Crystal & Symmetry & System & Functional & Remark & Result & experiment \\
\hline
dirhodium trisulfide & Pbcn & (010) slab, thickness t = 8.9 Å & HISS & doubtful: it includes the strain energy of another functional's geometry & E_surf 1.43 J/m² & - \\
Ba2GaSn6 & Fm-3m & gallium-site germanium (GeGa), 1/4 substitution & HSE06 hybrid DFT & - & substitution energy E_sub 0.42 eV & - \\
stannous sulfide & P2_1/m & neutral sulfur vacancy (VS), supercell of 32 atoms & DD-RSH-CAM+SOC & - & calculated largest Eg near the Fermi energy 0.636 eV; calculated HOMO-LUMO energy gap ΔEHL 0.636 eV & undoped SnS (orthorhombic (GeS-type, Pnma)): band gap 1.16 eV (single crystal, 20 K, x-polarised optical absorption) \\
YNi2Al3 & P6/mmm & aluminum-site silicon (SiAl) (site 1 of 2), 1/18 substitution & DFT-LDA & - & density of states within about 0.4 eV of the Fermi energy 0.464 states/eV per atom & - \\
Ti5Sn & Cmmm & (100) slab, thickness t = 4.0 Å & HSE06 hybrid DFT & - & calculated band gap 0.00 eV & - \\
Mn2AuC & R-3m & (11-20) surface, 5.8 Å film & HSE06 hybrid DFT & - & density of states within about 0.2 eV of the Fermi energy 0.281 states/eV per atom; spin polarisation near the Fermi level 8.40 %; largest atomic spin magnetic moment 3.475 μ_B & - \\
Rb2CdCl2Br2 & I4/mmm & - & DFT (PBEsol) & - & Voigt–Reuss–Hill shear modulus 7.74 GPa; Hill Young's modulus EH 20.53 GPa; C11 39.87 GPa; C12 9.32 GPa; C13 11.20 GPa & - \\
Rb2CoO3 & Cmce & - & WC & not the ground state & net magnetization 0.25 μ_B/atom & - \\
CoGe2 & I4/mcm & (101) surface, 5.6 Å film & HSE06 hybrid DFT & doubtful: it includes the strain energy of another functional's geometry & E_surf 1.03 J/m² & - \\
ordered Mg0.4Cd0.2Zn0.4Te & P1 & zinc-site indium (InZn) (site 1 of 2), 1/6 substitution & r2SCAN meta-GGA & - & calculated largest Eg near the Fermi energy 1.194 eV; calculated HOMO-LUMO energy gap ΔEHL 0.000 eV & - \\
ordered Sn0.5Si0.5O2 & P6_3 & - & r2SCAN meta-GGA & - & volume 19.2 Å^3/atom & - \\
carbon dioxide & C2 & - & r2SCAN meta-GGA & - & volume 9.2 Å^3/atom & CO2 (Pa-3): volume 14.82 Å³/atom (150 K, diffraction) \\
Rb4RhO4 & C2/m & - & M06-SX & - & strong-absorption edge at α = 10 × 10⁴ cm⁻¹ 3.748 eV; R(589 nm) 10.37 %; real refractive index (589 nm) 1.950; k at 589 nm 0.000; real refractive index (193 nm) 1.853; k at 193 nm 0.221 & - \\
TaW2B4 & Immm & (010) surface, 8.0 Å film & HSE06 hybrid DFT & - & calculated band gap 0.00 eV & - \\
Pb6S2TeSe3 & C2 & - & PET-MAD-S 1.6 (machine-learned potential) & - & highest zone-center phonon frequency of the computed cell 173.0 cm-1; mixing energy relative to Pb3SSe2 and Pb3STe2 in the C2/m structure 6.708 meV atom⁻¹ & - \\
ordered BeHg0.5Zn0.5S2 & Cm & (010) slab, thickness t = 7.3 Å & DFT (PBEsol) & - & calculated direct band gap 2.325 eV & - \\